Calculated properties

MgZn4Zr3 [I4/mmm, no. 139] by r2SCAN meta-GGA -> V/N 17.9 Å³/atom
CsCl-type cesium fluoride [Pm-3m, no. 221] by r2SCAN meta-GGA -> V/N 24.0 Å³/atom; vs experiment: CsF (Fm-3m): volume 27.11 Å³/atom (diffraction)
Al4Ge2LaPt [R-3m, no. 166] by r2SCAN meta-GGA -> V/N 20.5 Å³/atom
C6H4Cl2N2O2 [P2_1/c, no. 14] by r2SCAN+rVV10 -> V/N 11.7 Å³/atom
Ga3Mg6Sn [P2_1/c, no. 14] by r2SCAN meta-GGA -> V/N 21.3 Å³/atom
AcCsO7Ta2 [P4/mmm, no. 123] by r2SCAN meta-GGA -> V/N 16.1 Å³/atom
CaO13P3V3 [P2_1, no. 4] by r2SCAN+U -> V/N 12.0 Å³/atom
C7H5F2NO [P2_1, no. 4] by r2SCAN+rVV10 -> V/N 9.6 Å³/atom; vs experiment: volume 10.34 Å³/atom (123 K, diffraction)
GeRu2V2 [R-3m, no. 166] by r2SCAN meta-GGA -> V/N 13.2 Å³/atom
C2H6ClN5O4 [P-1] by r2SCAN+rVV10 -> V/N 9.4 Å³/atom; vs experiment: volume 9.80 Å³/atom (150 K, diffraction)
CaLa2RuY [P4/mmm, no. 123] by r2SCAN meta-GGA -> V/N 34.9 Å³/atom
CInIrLa2 [P4/mmm, no. 123] by r2SCAN meta-GGA -> V/N 23.5 Å³/atom